Simulation summary

TiV$_{2}$N in #129 was studied in r²SCAN, where its maximum local magnetic moment equals 0.93 μB, its saturation magnetisation μ_0M_s equals 0.00 T, its magnitude of the spin polarization at the Fermi level equals 0.00 % and its energy advantage of parallel spin alignment over the best alternative arrangement equals -34 meV per magnetic atom.
Ba$_{3}$Ge$_{2}$As$_{4}$ in #14 was studied in r2SCAN+rVV10, where its E$_{form}$ equals -0.96 eV per atom.
Within HSE06, Ba$_{4}$P$_{2}$O in #14 is found to have a calculated direct band gap of 1.70 eV and a calculated band gap in the presence of spin-orbit coupling of 1.69 eV.
The (0 1 2) surface plane of YMoB$_{3}$ in #11 was studied in r²SCAN, where its electron work function equals 3.48 eV.
Fe$_{2}$Ni$_{5}$ in #15 was studied in r²SCAN, where its incompressibility equals 199 GPa.
The (0 1 3) surface plane of Sr$_{3}$Au$_{11}$ in #71 was studied in r²SCAN, where its γ$_{surf}$ equals 0.79 J/m².
Within r²SCAN, NdAuGa3 in I4mm is found to have a hyperbolic bandwidth of 0.00 eV, a chroma of 3, a L* of 83, an a* (redness/greenness) of -1, a b* of 3 and a minimum ħω_p over polarizations of 4.01 eV.
ordered BeTe$_{0.6}$Se$_{0.4}$ in #5 (temperature: 300, mass of: Se, mass: 127.6) was studied in Boltzmann equation in r2SCAN+rVV10, with Se's mass set to 127.6, where its directionally averaged κ$_{L}$ at 300 K from the r2SCAN phonon BTE with one element's mass altered equals 54.14 W/m·K, its largest principal value of the r2SCAN BTE lattice thermal conductivity tensor at 300 K with the mass of one element artificially altered equals 54.56 W/m·K, its κ$_{lat}$ along the lowest-conductivity axis (T = 300 K, BTE, r²SCAN, mass of one atomic species changed) equals 53.86 W/m·K, its κ$_{L}$,max/κ$_{L}$,min at 300 K (r²SCAN, BTE, mass of one element modified) equals 1.01, its mean phonon thermal conductivity of the isotopically pure crystal at 300 K from the Boltzmann transport equation in r2SCAN, with the mass of one element altered equals 86.37 W/m·K and its mean phonon Γ/ω at 300 K (r2SCAN BTE, atomic mass of one species altered) equals 0.31 %.
The (1 0 0) surface plane of ordered Ge$_{0.5}$Si$_{0.5}$O$_{2}$ in #82 was studied in r²SCAN, where its VBM depth below vacuum equals 8.60 eV.
Within r²SCAN, ZnBeTe$_{2}$ in #122 is found to have a Debye sound velocity of 2.72 km/s, a maximum sound velocity over all directions of 4.53 km/s, a slowest speed of sound in any crystal direction of 2.05 km/s, a longitudinal acoustic impedance of the polycrystalline aggregate of 23.0 MRayl and a Cahill–Watson–Pohl κ$_{L}$,min at T = 300 K of 0.56 W/m·K.
Within PBEsol, γ-MoNi$_{3}$ is found to have a calculated band gap of 0.00 eV.
Within Meep, on r2SCAN+rVV10, LaPdSb in P63/mmc is found to have a contrast for dense lines and spaces on the mask of 94.9 % and a mask's best-focus shift between two pitches of 7.7 nm.
FeB-type YPt was studied in r²SCAN, where its E$_{form}$ equals -1.35 eV per atom. As measured, it has a formation enthalpy of -208 kJ/mol (powder, direct synthesis calorimetry at 1473 K).
Within HSE06, Zn$_{2}$SiTe$_{4}$ in #121 is found to have a calculated direct band gap of 2.30 eV and a calculated band gap in the presence of spin-orbit coupling of 1.67 eV.
Mg2Al4Si5O18 in Cccm was studied in r²SCAN, where its crystallographic density D$_{x}$ equals 2.50 g/cc, its energy above the lowest-energy combination of other phases equals 0 meV atom⁻¹ and its E$_{coh}$ equals 6.32 eV per atom. Experimentally, Mg2Al4Si5O18 (Cccm) has a density of 2.6 g/cm³ (cordierite).
MgGaAlTe$_{4}$ in #82 was studied in r²SCAN, where its largest principal value of the lattice thermal conductivity tensor at 300 K calculated with the r²SCAN functional equals 6.21 W/m·K.
Within r²SCAN, LiCo$_{2}$S$_{4}$ in #227 is found to have a crystallographic density D$_{x}$ of 3.84 g/cc, an energy above the lowest-energy combination of other phases of 71 meV atom⁻¹, an E$_{coh}$ of 3.90 eV per atom and a density of states at the Fermi energy of 0.79 per eV per atom.
The (2 1 $\bar{1}$) surface plane of ZrW$_{4}$O$_{12}$ in #14 was studied in r2SCAN+rVV10, where its γ$_{surf}$ equals 0.89 J/m².
Within r²SCAN, Sr$_{5}$NbN$_{5}$ in #57 is found to have a crystallographic density D$_{x}$ of 4.74 g/cc, an energy above the lowest-energy combination of other phases of -80 meV atom⁻¹ and an E$_{coh}$ of 4.67 eV per atom.
Within r²SCAN, GaGeO$_{3}$ in #162 is found to have a lattice contribution to the thermal conductivity along a at 300 K (Boltzmann transport, r2SCAN functional) of 30.01 W/m·K, a component of the lattice thermal conductivity tensor along b at 300 K (DFT-r2SCAN, BTE) of 30.01 W/m·K, a lattice contribution to the c-axis thermal conductivity at 300 K from Boltzmann transport theory at the r2SCAN level of 20.05 W/m·K, a phonon MFP at 50% of cumulative κ$_{L}$ at 300 K from the Boltzmann transport equation with r2SCAN of 185.9 nm, a κ$_{L}$ (avg., isotopically pure, 300 K, r2SCAN-BTE) of 27.23 W/m·K and a τ$_{4ph}$⁻¹/τ$_{tot}$⁻¹ for heat-carrying modes (r2SCAN-BTE, T = 300 K) of 3.1 %.
Within Boltzmann equation in r2SCAN+U, Li$_{4}$Fe(As$_{3}$O$_{9}$)$_{2}$·4H$_{2}$O in #2 is found to have a relative contribution of phonon coherences to the lattice thermal conductivity at 300 K (BTE, r2SCAN+U) of 47.22 % and a r2SCAN+U average phonon linewidth-to-frequency ratio at 300 K of 6.6 %.
ordered TiSn$_{0.25}$Si$_{0.75}$ in #11 was studied in r²SCAN, where its G equals 78 GPa and its tensile modulus equals 196 GPa.
RuSb12O20 in I23 was studied in HSE06, where its calculated direct band gap equals 2.23 eV.
GaAlS3 in Cc was studied in G0W0 from r2SCAN (with r2SCAN's spin-orbit coupling added), where its calculated minimum direct band gap (G0W0+SOC) equals 3.96 eV and its calculated G₀W₀+SOC gap difference E$_{g}$(direct) − E$_{g}$(fundamental) equals 0.00 eV.
Within r²SCAN, the (0 1 0) surface plane of AgCoF$_{6}$ in #2 is found to have a γ$_{surf}$ of 0.19 J/m².
Within r2SCAN+rVV10, Pd3Se2 in R32 (wavelength: 550, thickness: 10) is found to have a b* of 7, a chroma of 8, a solar-weighted absorptance of a planar surface of 39 %, a light transmittance τ$_{v}$ of a layer of thickness 10 nm under daylight illumination of 30 %, a hyperbolic bandwidth of 0.00 eV and a 550 nm reflectivity contrast between light polarizations of 1 points.
ZrGeSb in P4/nmm was studied in PBEsol, where its crystallographic density D$_{x}$ equals 7.69 g/cc, its energy above the lowest-energy combination of other phases equals 2 meV atom⁻¹ and its density of states at the Fermi energy equals 0.33 per eV per atom.
Within r2SCAN+U, CuFe2Ti3(PO4)6 in P1 is found to have an E$_{form}$ of -2.52 eV per atom.
Within r²SCAN, HoMn2 in P63/mmc is found to have a G of 43 GPa and a tensile modulus of 103 GPa.
HoAu$_{3}$Al$_{7}$ in #167 was studied in PBEsol, where its average volume per atom equals 17.6 Å³/atom. Experimentally, HoAu3Al7 (R-3c) has a volume of 17.58 Å³/atom (diffraction).
Within r²SCAN, Li$_{2}$BaI$_{4}$ in #66 is found to have an average volume per atom of 38.0 Å³/atom.
Within linear response in r2SCAN, Zr$_{2}$B$_{3}$ in #63 is found to have an EPC constant λ of 0.33.